At the r²SCAN+rVV10 level, Zr2BaTeSe3 (space group #139) shows an E_form of -1.69 eV atom⁻¹.
According to r²SCAN+rVV10, InNaI2 (space group #166) has a ρ of 4.40 g/cm^3, a decomposition energy (negative if stable) of 44 meV/atom and an atomization energy per atom of 2.62 eV atom⁻¹.
According to DFT-r2SCAN, Ca3P2O8 (space group #166) has a ρ of 3.48 g/cm^3, a decomposition energy (negative if stable) of 15 meV/atom and an atomization energy per atom of 5.87 eV atom⁻¹. When it is measured, the density is 3.47 g/cm³ (tuite). When Ca3P2O8 (phase not stated) is measured, the cohesive energy is 7278 kJ/mol, or 5.8024 eV per atom (298.15 K, enthalpy of atomisation at 298 K).
According to DFT-PBEsol, MgTc3Co3P4 (space group P-6m2) has an E_form of -0.65 eV atom⁻¹.
At the r²SCAN+rVV10 level, ZrSe2S (space group #11) shows a calculated E_g^dir of 0.89 eV.
At the DFT-HSE06 level, CuPN2 (space group #122) shows a calculated bandgap energy of 3.29 eV.
At the DFT-PBE level, La2Ru (space group Pnnm) shows a ρ of 6.52 g/cm^3, a decomposition energy (negative if stable) of 8 meV/atom, an atomization energy per atom of 5.31 eV atom⁻¹ and a DOS at the Fermi level of 0.40 per eV per atom.
According to r²SCAN (Freysoldt), HfO2 with an O_3c vacancy next to two Sc atoms (Δμ(O) = −2.8 eV) has an E_relax for the first trapped electron of 1.06 eV, an E_opt of the first trapped electron of 2.11 eV and a binding energy of 1.63 eV.
At the DFT-HSE06 level, Na2PbZnO4 (space group I-4) shows a calculated bandgap energy of 2.04 eV.
At the DFT-r2SCAN level, the (121) surface of Nd3Ag4Si4 (space group Immm) shows a r²SCAN adsorption energy E_ads of molecularly adsorbed H2 of -0.18 eV.
At the r²SCAN+rVV10 level, Bi2NF3 (space group P-4m2) shows a ρ of 9.15 g/cm^3, a decomposition energy (negative if stable) of 296 meV/atom and an atomization energy per atom of 3.58 eV atom⁻¹.
According to RPBE, Rh/Ir(111) (ε = +1%) has a center of the d band of -1.75 eV, an E_exch with layer 2 (minimum) of 0.11 eV and a U_diss of 0.82 V.
At the DFT-HSE06 level, TaInHg2O6 (space group #148) shows a calculated bandgap energy of 2.57 eV.
At the G0W0 from r²SCAN, before the exciton level, BeTe (space group #186) shows a one-shot GW bandgap before subtracting the exciton binding energy of 3.41 eV.
According to r²SCAN+rVV10, Ga2HfI6 (space group P21/c) has a mean atomic volume of 36.5 Å³/atom.
According to DFT-r2SCAN, a hydrogen interstitial defect in Al4Ba (space group #139) has a binding energy of a single interstitial H atom of -0.26 eV, a ΔV_rel(H_i) of 4.5 Å³ and a net cell magnetic moment change ΔM for one added H atom of 0.00 Bohr magnetons.
At the DFT-HSE06 level, BaSiN2 (space group Cmce) shows a calculated bandgap energy of 4.14 eV. Experimentally, it has a band gap of 4.1 eV (powder, diffuse reflectance).
At the DFT-r2SCAN level, CaCs2H4 (space group #139) shows a ρ of 3.15 g/cm^3, a decomposition energy (negative if stable) of -5 meV/atom and an atomization energy per atom of 2.28 eV atom⁻¹.
At the DFT-HSE06 level, Hg2NBr (space group P63/mmc) shows a calculated bandgap energy of 2.15 eV.
At the DFT-r2SCAN level, IrNa3F6 (space group #14) shows a mean atomic volume of 12.7 Å³/atom.
According to DFT-PBE, CsNi3Sn5 (space group P6/mmm) has an E_form of -0.23 eV atom⁻¹.
At the DFT-r2SCAN level, Co4W2K3As6 (space group #71) (remark: the magnetic order is undecided) shows a magnetic moment of 0.34 μB per atom.
At the DFT-r2SCAN level, LuPt (space group Cmcm) shows a magnetic moment of 0.00 μB per atom.
At the r²SCAN+rVV10 level, CuRbCl2 (space group #166) shows a ρ of 2.35 g/cm^3, a decomposition energy (negative if stable) of 127 meV/atom and an atomization energy per atom of 3.25 eV atom⁻¹.